{"formula": "GaZnPS", "sg": "R3m, rhombohedral", "xc": "r2SCAN", "calculated bandgap [eV]": 2.27}
{"formula": "Ga₂Ca₃Ge₄O₁₄", "sg": "C2, monoclinic", "xc": "HSE06", "calculated bandgap [eV]": 5.08}
{"formula": "Al₂Ba₃Sb₄", "sg": "Pnma, orthorhombic", "xc": "HSEsol", "calculated bandgap [eV]": 1.01}
{"formula": "ZnGa2GeN4", "sg": "Pmn21", "experimental value": "ZnGa2GeN4 (alloy, P63mc): band gap = 3.02 eV", "xc": "DD-r2SCANH with spin-orbit coupling", "calculated bandgap [eV]": 3.64}
{"formula": "Ti₂In₂O₇", "sg": "Fd3̄m, cubic", "xc": "r2SCANh", "calculated bandgap [eV]": 1.91}
{"formula": "Al₂AsP", "sg": "P4̄m2, tetragonal", "xc": "HSE06", "calculated bandgap [eV]": 1.89}
{"formula": "NaLiTe", "sg": "Pnma", "xc": "DD-r2SCANH with spin-orbit coupling", "calculated bandgap [eV]": 4.02}
{"formula": "Cu2InAlS4", "sg": "I-4", "xc": "r2SCAN", "calculated bandgap [eV]": 1.17}
{"formula": "AgGeAs", "sg": "C2, monoclinic", "xc": "HSE06", "calculated bandgap [eV]": 0.00}
{"formula": "zinc-blende MgS", "xc": "HSE06", "calculated bandgap [eV]": 4.55}
{"formula": "Cd₃As₂O₈", "sg": "P2₁/c, monoclinic", "xc": "HSE06", "calculated bandgap [eV]": 3.43}
{"formula": "H₁₀B₂N₂", "sg": "Pc, monoclinic", "xc": "r2SCAN", "calculated bandgap [eV]": 6.63}
{"formula": "Cd3BeS4", "sg": "I-42m", "xc": "G0W0 with spin-orbit coupling", "calculated bandgap [eV]": 3.03}
{"formula": "ZnAl2O4 spinel", "sg": "Fd-3m", "xc": "r2SCAN0", "calculated bandgap [eV]": 7.33}
{"formula": "TbKTe₄", "sg": "P4/nbm, tetragonal", "xc": "HSE06", "remark": "4f levels left out", "calculated bandgap [eV]": 0.69}
{"formula": "BeMgSe₂", "sg": "Pna2₁, orthorhombic", "xc": "r2SCAN", "calculated bandgap [eV]": 3.83}
{"formula": "KNbSi2O7", "sg": "P4bm", "xc": "HSE06", "calculated bandgap [eV]": 5.39}
{"formula": "wurtzite MgSe", "sg": "P63mc", "experimental value": "MgSe (zinc blende, F-43m): band gap = 4.05 eV (300 K)", "xc": "DD-RSH-CAM with spin-orbit coupling", "calculated bandgap [eV]": 4.46}
{"formula": "AlCo₂Na₃O₆", "sg": "P3̄m1, trigonal", "xc": "r2SCAN+U", "calculated bandgap [eV]": 2.89}
{"formula": "V₁₀Ge₃Si₃", "sg": "Fmm2, orthorhombic", "xc": "PBEsol", "calculated bandgap [eV]": 0.00}
{"formula": "WHg₃O₆", "sg": "P1̄, triclinic", "xc": "an optimally tuned hybrid with spin-orbit coupling", "calculated bandgap [eV]": 2.59}
{"formula": "L10 RhMn", "sg": "P4/mmm, tetragonal", "xc": "r2SCAN", "calculated bandgap [eV]": 0.00}
{"formula": "rhombohedral AlLaO₃", "sg": "R3̄c, rhombohedral", "experimental value": "band gap = 5.6 eV (single crystal, optical measurement)", "xc": "DD-RSH-CAM with spin-orbit coupling", "calculated bandgap [eV]": 6.34}
{"formula": "BaCdC₂O₆", "sg": "R3̄, rhombohedral", "xc": "HSE06", "calculated bandgap [eV]": 5.46}
{"formula": "tetradymite (Bi2Te2S)", "sg": "R-3m", "experimental value": "band gap = 0.22 eV (polycrystal, from the Seebeck coefficient against temperature)", "xc": "HSE06", "calculated bandgap [eV]": 0.66}
{"formula": "Cd₂CuBO₄", "sg": "I4̄2m, tetragonal", "xc": "HSE06", "calculated bandgap [eV]": 0.89}
{"formula": "LuRbO₂", "sg": "R3̄m, rhombohedral", "xc": "HSE06", "calculated bandgap [eV]": 5.02}
{"formula": "Al₂CoHf₆", "sg": "P6̄2m, hexagonal", "xc": "r2SCAN", "calculated bandgap [eV]": 0.00}
{"formula": "SnPb₄TeS₄", "sg": "R3m, rhombohedral", "xc": "HSE06", "calculated bandgap [eV]": 0.63}
{"formula": "Hf₂Sr₃O₇", "sg": "Ccce, orthorhombic", "xc": "HSE06", "calculated bandgap [eV]": 5.69}
{"formula": "ScTe₅", "sg": "Cmcm, orthorhombic", "xc": "vdW-DF-cx", "calculated bandgap [eV]": 0.00}
{"formula": "AlCdCuS₃", "sg": "Cm, monoclinic", "xc": "DD-r2SCANH with spin-orbit coupling", "calculated bandgap [eV]": 2.25}